Task: estimate the r2SCAN+rVV10 with independent particles and HSE06's gap result for La2(N2)(CN2) in R-3m.
Answer: ε∞ (IPA) 5.73, polarization-dependent absorption edge shift 0.60 eV, maximum theoretical power conversion efficiency (PCE) of a solar absorber layer 500 nm thick 8.4 % and abs. coeff. (589 nm) 0.00 per μm

Q: What does an independent-particle absorption spectrum (r2SCAN, shifted to HSE06's gap) give for CsCuO2 in Cmcm?
A: The ε∞ (IPA) is 3.46, the static birefringence Δn (IPA) is 0.486, the static refractive index in the independent-particle approximation is 1.86, the reciprocal dispersive power is 14.3, the polarization-dependent absorption edge shift is 0.18 eV and the calculated blueshift of the optical absorption onset from the electronic band gap is 0.41 eV.

Task: estimate the DFT-r2SCAN result for SnSrSe2 in P21/m, No. 11.
Answer: optical dielectric constant calculated with r2SCAN 11.13

Q: What does DFT-r2SCAN give for Pb2Cs3F7 in Pc, No. 7?
A: The D_calc is 5.54 g/cm^3, the energy relative to competing phases is 4 meV/atom and the cohesive energy is 3.88 eV per atom.

Q: What does r2SCAN+rVV10 give for PtK2At6 in I4/mmm, No. 139?
A: The D_calc is 7.00 g/cm^3 and the energy relative to competing phases is 28 meV/atom.

Q: What does r2SCAN+rVV10 give for Cs2P3 in Fmmm, No. 69?
A: The D_calc is 3.40 g/cm^3, the energy relative to competing phases is -59 meV/atom and the cohesive energy is 3.06 eV per atom.

Task: estimate the r2SCAN+rVV10 result for SrAsBr in P21/m.
Answer: V/N 27.3 Å³ per atom

Task: estimate the DFT-PBEsol result for D022-Ga3Ti.
Answer: ratio of the resistivity along the least conductive direction to that along the most conductive 1.11, e-ph-limited resistivity at 300 K, minimised over current direction 11.31 micro-ohm cm, line resistivity at 8 nm linewidth and 300 K (square cross-section) 28.1 micro-ohm cm, electron momentum relaxation time at 300 K (Drude model) 19.3 fs, ħω_p (PBEsol) 4.66 eV and resistivity due to phonon scattering at 77 K, calculated with Ziman's formula 1.55 micro-ohm cm

Task: estimate the DFT-r2SCAN result for PdHf in Cmcm, No. 63.
Answer: formation enthalpy -0.68 eV per atom
Experiment gives it a formation enthalpy of -134.8 kJ/mol (high-temperature mixing calorimetry at 1400 K).

Q: What does DFT-HSE06 give for double perovskite MoZnBa2O6?
A: The calculated Eg (direct) is 3.79 eV, the D_calc is 6.65 g/cm^3 and the energy relative to competing phases is 13 meV/atom.

Task: estimate the r2SCAN+rVV10 with independent particles and G0W0's gap, at long wavelengths result for alpha-GeTe in R3m, No. 160.
Answer: static birefringence Δn (IPA) 0.554 and static refractive index in the independent-particle approximation 5.77
In experiments on it, the refractive index is 6 (polycrystal, 298 K, zero-frequency limit, electronic part only).

Task: estimate the G0W0 from r2SCAN result for ZnI2 in I-42d, No. 122 (start: r²SCAN).
Answer: lowest direct Eg^QP (G0W0 from r2SCAN) 4.75 eV and difference between the direct and fundamental band gaps (G0W0 from r2SCAN) 0.00 eV
In the lab, ZnI2 (I41/acd) shows a band gap of 4.75 eV.

Q: What does DFT-r2SCAN give for BiCa3Sb in R-3, No. 148?
A: The calculated Eg (direct) is 1.58 eV.

Task: estimate the DFT-r2SCAN result for Cs2LaI3Br2 in Cmcm.
Answer: high-frequency dielectric constant 3.50, frequency of the lowest-lying optic mode at the zone centre 18 cm-1 and highest Γ-point phonon frequency including LO–TO splitting 156 cm-1

Q: What does r2SCAN+U give for MoNiLi3O5 in P-1, No. 2?
A: The magnetization M is 0.00 Bohr magnetons per atom.

Task: estimate the DFT-r2SCAN result for NbTiCN in P4/mmm, No. 123.
Answer: V/N 10.4 Å³ per atom

Q: What does DFT-r2SCAN give for OsSe2 in Pnnm, No. 58?
A: The V/N is 18.6 Å³ per atom.
Experiment gives OsSe2 (Pa-3) a volume of 17.52 Å³/atom (diffraction).

Q: What does r2SCAN+U give for VLi2O3 in Fddd, No. 70?
A: The formation enthalpy is -2.46 eV per atom.

Task: estimate the r2SCAN+rVV10 result for H3AsO3 in R-3, No. 148.
Answer: lattice energy 122.5 kJ/mol

Q: What does Boltzmann equation in r2SCAN give for PtSe2 in Fd-3m, No. 227 (temperature: 300)?
A: The Tr(κL)/3 (r2SCAN, T = 300 K) is 24.9 W/m·K.
When PtSe2 (P-3m1) is measured, the thermal conductivity is 38.9 W/(m K) (in the basal plane, 42 nm thick flake, from Eg mode, optothermal Raman).

Task: estimate the DFT-r2SCAN result for WC-type ZrS.
Answer: formation enthalpy -1.86 eV per atom

Task: estimate the anisotropic Eliashberg theory in PBEsol result for CaPt3P in P4mm.
Answer: superconducting transition temperature from anisotropic Eliashberg theory 2.3 K
In experiments on CaPt3P (antiperovskite-based tetragonal, P4/nmm), the superconducting temperature is 6.6 K.

Q: What does r2SCAN+D4, for the best-conducting or the mean polarisation give for Zr2Se in P63/mmc, No. 194?
A: The energy ħω_pl of the lowest plasma resonance (highest-conductivity or mean polarisation) is 9.22 eV.

Task: estimate the PET-MAD, anharmonic (SCPH), on a structure that the potential relaxed and DFT didn't result for ordered Ga0.5Al1.5O3 in R3, No. 146 (temperature: 300).
Answer: static frequency of the softest supercell mode at 300 K from SCPH with an MLIP 126 cm-1, lowest static phonon frequency among unit-cell-doubling modes at 300 K from SCPH using a machine-learning interatomic potential 160 cm-1, static SCPH frequency of the lowest zone-center optical mode (when polar) at 300 K using an MLIP 220 cm-1, SCPH anharmonicity score at 300 K computed with a machine-learned interatomic potential 0.19, vibrational free energy F_vib at T = 300 K (SCPH, ML potential) 72.3 meV/atom and lowest temperature of dynamical stability from SCPH with an MLIP 0.0 K